formula	symmetry	method	cell volume per atom [A^3/atom]	experiment
CoNiSi4	P4/nmm	DFT-LDA	12	-
VSnO4	Cmmm	PET-OMat-S (machine-learned potential)	11	-
ZrTi3S8	Cmmm, #65	GGA-PBE	21	-
hexagonal manganese antimonide	-	SevenNet-0 (machine-learned potential)	20	volume = 21.42 Å³/atom (diffraction)
Ge2Si3	C2/m	GGA-PBEsol	21	-
MoNiSi4	C2/m, #12	GGA-PBE	15	-
FeSbS	P21/c	GGA-PBEsol	16	volume = 16.63 Å³/atom (diffraction)
HfZrN2	P-6m2, #187	GGA-PBEsol	12	-
Sc2InN3	Immm	GGA-PBEsol	12	-
ferroelectric sodium nitrite	-	GGA-PBE	14	volume = 13.00 Å³/atom (30 K, diffraction)
SrHfBiSb5	P4/mmm, #123	PET-OMat-S (machine-learned potential)	28	-
In3GaS4	Pm, #6	PBE+D3(BJ)	25	-
α-bismuth	-	GGA-PBE	37	volume = 35.39 Å³/atom (diffraction)
β-gallium(III) selenide	Cc, #9	PET-OMAD-S (machine-learned potential)	24	volume = 24.56 Å³/atom (diffraction)
Ta2ZnS4	P-3m1, #164	r2SCAN+rVV10	17	-
ZrCl	R-3m	DFT-LDA	21	volume = 22.37 Å³/atom (diffraction)
Hf6TaWC8	I4/mmm, #139	r²SCAN	12	-
Li8SeS3	Pm-3m, #221	GGA-PBE	16	-
Ti3Nb2C2N3	Imm2	GGA-PBEsol	10	-
Ta2AsP	Imm2, #44	CHGNet 0.3.0 (machine-learned potential)	17	-
rock-salt strontium sulfide	-	PET-OMAD-S (machine-learned potential)	27	volume = 27.14 Å³/atom (diffraction)
Hf2VRe3	P6_3/mmc, #194	SevenNet-l3i5 (machine-learned potential)	17	-
zinc metagermanate	C2/m, #12	rigid-ion Morse (force field)	11	-
In2TeSe	R3m, #160	MACE-MPA-0+D3(BJ) (machine-learned potential)	32	-